DFT results

* rhombohedral LaYSeP [R3m]: HSE06 average volume per atom 25 Å^3/atom
* tetragonal B5N2P2As [I-4m2]: PBEsol average volume per atom 10 Å^3/atom
* Y2Cu2Te3S [Cm]: PET-MAD-S 1.6 (machine-learned potential) average volume per atom 26 Å^3/atom
* tetragonal CaIrSn3 [I4mm]: LDA average volume per atom 24 Å^3/atom
* orthorhombic Ta3Pb [Cmcm]: PBEsol average volume per atom 19 Å^3/atom
* rhombohedral CdHfN2 [R-3m], +0.8% biaxial strain in the (0001) plane: PBEsol average volume per atom 13 Å^3/atom
* tetragonal BaCa3S4 [P4/mmm], at 2 GPa: LDA average volume per atom 24 Å^3/atom
* rhombohedral Ti2GaB6 [R-3m]: PBEsol average volume per atom 9 Å^3/atom
* orthorhombic K2LiI2Br [Immm]: PET-OMat-S (machine-learned potential) average volume per atom 38 Å^3/atom
* γ-magnesium orthosilicate, +2% biaxial strain in the (110) plane: r2SCAN+D4 average volume per atom 10 Å^3/atom; vs experiment: unstrained Mg2SiO4 (Fd-3m): volume = 9.36 Å³/atom (diffraction)
* AlB2-type tantalum diboride [P6/mmm]: r2SCAN average volume per atom 9 Å^3/atom; vs experiment: volume = 8.93 Å³/atom (diffraction)
* tetragonal Sr2ScTaO6 [P4/mmm]: SevenNet-0 (machine-learned potential) average volume per atom 14 Å^3/atom
* ilmenite cadmium metastannate, +0.75% uniaxial strain along [11-20]: r2SCAN average volume per atom 13 Å^3/atom
* orthorhombic Sr2RuRhFe2Si4 [C222]: HSE06 average volume per atom 18 Å^3/atom
* LaIr2B2N [I4/mmm]: HSE03 average volume per atom 13 Å^3/atom
* orthorhombic NbWB [Cmcm]: r2SCAN average volume per atom 13 Å^3/atom